DFT results

* WP in P-6m2, at 10 GPa: GGA-PBE average DOS within approximately ±0.2 eV of the Fermi level 0.367 states/eV per atom, average v_F 7.027 10⁵ m/s
* rock-salt TiC: GGA-PBE average DOS within approximately ±0.2 eV of the Fermi level 0.150 states/eV per atom, G_Hill 180.3 GPa, Young's modulus (Voigt–Reuss–Hill average) 437.4 GPa, elastic modulus C11 520.1 GPa, elastic modulus C12 121.2 GPa, elastic modulus C44 168.5 GPa; vs experiment: shear modulus 186 GPa (single crystal, 298 K), Young's modulus 440 GPa, C11 500 GPa (NaCl structure), C12 113 GPa (NaCl structure), C44 180.9 GPa (single crystal, 298 K)
* WTaSe4 in P-6m2, #187: GGA-PBEsol average DOS within approximately ±0.2 eV of the Fermi level 0.444 states/eV per atom
* MoVN2 in R-3m, #166, on the lattice of ZrMoN2: r²SCAN (remark: doubtful) average DOS within approximately ±0.2 eV of the Fermi level 0.875 states/eV per atom, average v_F 2.212 10⁵ m/s, spin polarisation near the Fermi level 29.23 %, highest spin magnetic moment among all atomic sites 1.939 Bohr magnetons
* PtCo in Pm-3m, #221: GGA-PBE average DOS within approximately ±0.2 eV of the Fermi level 1.611 states/eV per atom, spin polarisation near the Fermi level -83.11 %, highest spin magnetic moment among all atomic sites 1.933 Bohr magnetons; vs experiment: PtCo (P4/mmm): ordered moment 1.7 μB (for Co, on a powder)
* cubic SrVO3 in Pm-3m, -1.5% biaxial strain in the (110) plane, other dimensions held: GGA-PBE average DOS within approximately ±0.2 eV of the Fermi level 0.328 states/eV per atom, average in-plane stress (tensile positive) -6.934 GPa
* RhRu3 in P-6m2, #187, on the lattice of Ru3Co: GGA-PBE average DOS within approximately ±0.2 eV of the Fermi level 0.820 states/eV per atom, average v_F 5.489 10⁵ m/s
* AuCu3Br4 in I4/mmm, #139: PBE+D3 (remark: doubtful) average DOS within approximately ±0.2 eV of the Fermi level 0.251 states/eV per atom
* RuSrO3 in Imma, #74: GGA-PBEsol average DOS within approximately ±0.2 eV of the Fermi level 0.472 states/eV per atom, spin polarisation near the Fermi level -25.64 %, highest spin magnetic moment among all atomic sites 0.965 Bohr magnetons; vs experiment: RuSrO3 (perovskite, Pnma): ordered moment 1.4 μB (for Ru, neutron diffraction)
* ScTe2Sb3Se in R3m, #160, -3% biaxial strain in the (10-10) plane: r²SCAN (remark: doubtful) average DOS within approximately ±0.2 eV of the Fermi level 0.166 states/eV per atom
* VTiBa2O6 in P4/mmm, #123, +2% uniaxial strain along [001]: r²SCAN average DOS within approximately ±0.2 eV of the Fermi level 0.170 states/eV per atom, spin polarisation near the Fermi level 99.97 %, highest spin magnetic moment among all atomic sites 1.045 Bohr magnetons, energy difference ΔE with respect to the unstrained lattice 2.976 meV per atom, stress along the uniaxial loading direction (positive for tension) 3.964 GPa
* SiGe in P63/mmc: GGA-PBE average DOS within approximately ±0.2 eV of the Fermi level 0.371 states/eV per atom, G_Hill 26.58 GPa, Young's modulus (Voigt–Reuss–Hill average) 71.06 GPa, energy relative to the P3m1 phase 320.0 meV per atom